DFT results

LDA run on YNiAs [P-6m2] finished: average volume per atom = 17.3 Å³ per atom
r²SCAN run on MgLuY [I4mm] (remark: doubtful: the average over energy may be far from the value at the Fermi level itself, and can even change the other way) finished: mean density of states in a window of roughly ±0.2 eV centred on EF = 1.301 states/eV per atom, ⟨vF⟩ = 2.376 10⁵ m/s
optB88-vdW run on KMg4Sb3 [R-3m] finished: mh* (harmonic average over directions) = 0.269 m_0, GH = 19.50 GPa, E_Hill = 47.93 GPa, C11 = 65.96 GPa, C12 = 23.81 GPa
GGA-PBEsol run on IrSn₂ [I4/mcm] finished: ρλ along the c-axis = 20.43 10⁻¹⁶ Ω m²
MACE-MPA-0+D3(BJ) (machine-learned potential) run on orthorhombic CuGeO3 [Pmma], -1% biaxial strain in the (001) plane (remark: not the ground state; without LO-TO splitting) finished: highest-frequency Γ mode without LO–TO splitting = 708 cm⁻¹; vs experiment: unstrained CuGeO3 (Pmma): highest zone-centre phonon = 879 cm⁻¹ (Raman scattering)
r²SCAN run on BaPt₂Al₂ [I4/mmm] finished: room-temperature resistivity = 15.1 μΩ·cm
HSE06 run on K₂PbHfTe₄ [P2/m], P = 1 GPa finished: wavenumber of the lowest-lying optical phonon at the Brillouin zone centre (negative if imaginary) = 37.83 cm⁻¹
HSE06 run on Al₃B₂As₅ [Imm2], +3% (100) biaxial strain, out-of-plane dimension fixed finished: calculated VBM–CBM gap = 1.30 eV
r²SCAN+rVV10 run on SrCu₂Al₉ [P6/mmm] finished: mean density of states in a window of roughly ±0.4 eV centred on EF = 0.381 states/eV per atom
HSE12s run on In₂Ga₂N₃As [Pm] finished: average volume per atom = 15.7 Å³ per atom
N12 run on BaCa₂S₃ [Immm] finished: enthalpy of formation = -1.92 eV per atom
SevenNet-l3i5 (machine-learned potential) run on NiTiAl₂ [P3m1] finished: compression modulus = 114 GPa
rVV10 run on ordered Si₀.₇₅Ge₀.₂₅SSe [P1] finished: GH = 8.24 GPa, E_Hill = 21.43 GPa, highest phonon frequency at q = 0 for the cell used in the calculation = 543.4 cm⁻¹, alloy formation enthalpy from the P21/c parent compounds SiSSe and GeSSe = 0.664 meV/atom, polycrystalline Poisson's ratio ν (Hill average) = 0.301
HSE06 run on Cu7Si [Fm-3m], +1% uniaxial strain along [110] finished: calculated VBM–CBM gap = 0.00 eV
DD-RSH-CAM run on strontium indium oxide [Fd-3m] finished: calculated direct gap Eg,dir = 4.657 eV; vs experiment: SrIn2O4 (tunnel structure, Pnma): band gap = 3.6 eV
MS2 run on lithium gallium diselenide [P3m1] finished: mh* (harmonic average over directions) = 0.609 m_0